First-principles data

| Crystal | Space group | Case | measured | Theory | Result |
|---|---|---|---|---|---|
| Ga3N2P | P3m1 | -1.2% biaxial strain in the (0001) plane | - | r2SCAN meta-GGA | near-Fermi-level density of states (DOS, window half-width ≈ 0.4 eV) 0.048 states/eV per atom; energy relative to the unstrained structure 3.989 meV atom⁻¹; mean in-plane stress σ∥ (positive = tensile) -3.716 GPa |
| NaSnP | P6_3mc | - | - | HSE06@PBE | calculated lowest direct band-gap energy E_dir 1.898 eV |
| w-boron nitride | - | - | BN (hexagonal (h-BN), P63/mmc): smallest direct gap 6.4 eV (film, 300 K, photocurrent spectroscopy) | GW (G0W0@PBE) | calculated lowest direct band-gap energy E_dir 10.17 eV |
| MgZnHf2O6 | R3 | +1% biaxial strain in the (11-20) plane | - | PET-OMat-S+D3(BJ) (machine-learned potential) | volume per atom 11.6 Å³/atom |